rhombohedral SnSi$_{7}$ (R3, #146), constrained to the GeSi$_{7}$ lattice by GFN1-xTB (tight binding) (remark: without LO-TO splitting) -> highest zone-center phonon 459 cm-1
orthorhombic Ca$_{3}$GeS (Imma, #74), [010] axis strained uniaxially by -1.5% by PBEsol -> theoretical band gap 0.55 eV
tetragonal Fe$_{4}$RhCo$_{3}$ (P4/mmm, #123) by PBE -> density of states within about 0.2 eV of the Fermi level 0.748 states/eV per atom, spin polarisation near the Fermi level -59.88 %, largest spin moment on one atom 2.858 μB
LiF (lithium fluoride) by r2SCAN+D3(BJ) -> volume 7.9 Å³/atom [lab value: volume = 8.17 Å³/atom (diffraction)]
orthorhombic NiAl$_{7}$ (Cmmm, #65), [100] axis strained uniaxially by -3% by PBE+rVV10L -> density of states within about 0.2 eV of the Fermi level 0.400 states/eV per atom
monoclinic NbPt$_{3}$S$_{4}$Se$_{4}$ (P2/m, #10) by PBE -> theoretical band gap 0.00 eV
trigonal PbGeSe$_{3}$ (P3m1, #156), under biaxial strain of -3% in the (0001) plane by PBE -> density of states within about 0.2 eV of the Fermi level 0.360 states/eV per atom
orthorhombic Ta$_{2}$VSi$_{6}$ (C222, #21), under biaxial strain of +3% in the (001) plane by LDA -> density of states within about 0.2 eV of the Fermi level 0.395 states/eV per atom
tetragonal Hf$_{2}$NbTiO$_{8}$ (P$\bar{4}$2m, #111), [001] axis strained uniaxially by +1.6% by PBE -> magnetic moment 0.08 μB/atom
monoclinic WMoPt$_{2}$ (Pm, #6) by PET-MAD-S 1.6 (machine-learned potential) -> lowest optical phonon at the zone centre (negative if imaginary) 83.13 cm⁻¹
cubic BiPb$_{2}$TaO$_{6}$ (Fm$\bar{3}$m, #225) by r²SCAN (remark: doubtful: it includes the strain energy of another functional's geometry) -> formation energy -1.82 eV/atom
monoclinic In$_{4}$S$_{5}$Se (C2, #5) by r²SCAN -> theoretical band gap 0.73 eV
trigonal LiGaS$_{2}$ (lithium thiogallate) (P$\bar{3}$m1, #164), under biaxial strain of +3% in the (0001) plane by PBEsol -> strain normal to the (0001) plane -1.185 %
L12 Au$_{3}$Cu, [001] axis strained uniaxially by +1% by r²SCAN (remark: without LO-TO splitting) -> highest zone-center phonon 158 cm-1
tetragonal Cs$_{2}$SnPbI$_{6}$ (P4/m, #83) by GW (G0W0 from PBE) -> theoretical smallest direct gap 1.603 eV [lab value: Cs2SnPbI6 (alloy, Pnma): band gap = 1.35 eV (film, optical absorption onset)]
MgZnO2 (P3m1), -1.5% biaxial strain in the (11-20) plane by PBEsol+D3 -> energy relative to the unstrained cell 2.093 meV/atom, mean in-plane stress, positive in tension -1.806 GPa
NiO (P4/nmm) by rev-vdW-DF2 -> density 5.983 g/cm³, mean distance to the nearest neighbour 1.901 Å, lattice constant a 3.719 Å, lattice constant c 2.998 Å, mean distance from the Ni site to its 4 nearest neighbours 1.901 Å [lab value: NiO (Fm-3m): density = 6.79 g/cm³ (298 K)]
Hf2Zr2Si3Ge (Pm) by SevenNet-l3i5 (machine-learned potential) -> shear modulus (Hill average) 58.85 GPa, Young's modulus (Hill average) 152.9 GPa
orthorhombic Ga$_{2}$AlNAs$_{2}$ (Imm2, #44) by MACE-MPA-0 (machine-learned potential) (remark: without LO-TO splitting) -> highest zone-center phonon 409 cm-1
CaZn2Sb2 (P-3m1), at 6 GPa by PET-OMat-S (machine-learned potential) -> volume 23.4 Å³/atom [lab value: CaZn2Sb2 (P-3m1) at ambient pressure: volume = 25.50 Å³/atom (diffraction)]
PdPtGe2 (P4mm) by PBEsol -> density of states at the Fermi level 0.159 states/eV per atom, mean Fermi velocity 9.501 10⁵ m/s
NbAg3 (Pm-3m) by PBE (remark: without LO-TO splitting) -> highest zone-center phonon 136 cm-1
orthorhombic SnSi$_{3}$ (Fmm2, #42) by PBEsol -> lattice constant a 4.016 Å, lattice constant b 9.617 Å, lattice constant c 10.17 Å, density 3.433 g/cm³, mean distance to the nearest neighbour 2.415 Å, shortest distance from Sn to its first shell of neighbours 2.549 Å
tetragonal WSe$_{3}$ (tungsten triselenide) (P4/ncc, #130) by r2SCAN+rVV10 -> electron effective mass 0.35 m_e
hexagonal LuGaO$_{3}$ (P6$_{3}$/mmc, #194), [1$\bar{1}$00] axis strained uniaxially by -2.4% by MACE-MPA-0+D3(BJ) (machine-learned potential) -> volume 11.8 Å³/atom
orthorhombic Ag$_{3}$Cu$_{3}$Sn$_{2}$ (Pmm2, #25), under biaxial strain of +1.5% in the (100) plane by PBE (remark: doubtful) -> energy relative to the unstrained cell 1.858 meV/atom
tetragonal Mo$_{2}$N (dimolybdenum nitride) (I4$_{1}$/amd, #141), under biaxial strain of +1.5% in the (001) plane by PBEsol -> volume 11.9 Å³/atom [lab value: unstrained Mo2N (I41/amd): volume = 11.76 Å³/atom (diffraction)]
RuCoPdSi6 (I4mm), +1.2% biaxial strain in the (110) plane by PET-OMat-S (machine-learned potential) -> volume 14.8 Å³/atom
Ta2WS6 (Cm), +2.25% biaxial strain in the (001) plane by LDA -> density of states within about 0.2 eV of the Fermi level 0.560 states/eV per atom
CuO (P42/mmc), +3% biaxial strain in the (001) plane by PBE (remark: doubtful) -> strain normal to the (001) plane -1.956 %
trigonal Cu$_{2}$InAlO$_{4}$ (P$\bar{3}$m1, #164) by PBE -> shear modulus (Hill average) 46.37 GPa, Young's modulus (Hill average) 125.1 GPa, elastic constant C11 183.8 GPa, elastic constant C12 80.92 GPa, elastic constant C13 96.72 GPa
rock-salt BaS (Fm-3m) by r²SCAN -> mean electronic relative permittivity 4.377, long-wavelength refractive index (mean over directions) 2.092, birefringence (extraordinary less ordinary index) 0.000 [lab value: electronic permittivity = 4.5 (rock-salt), refractive index = 2.155 (at 589 nm, 298 K)]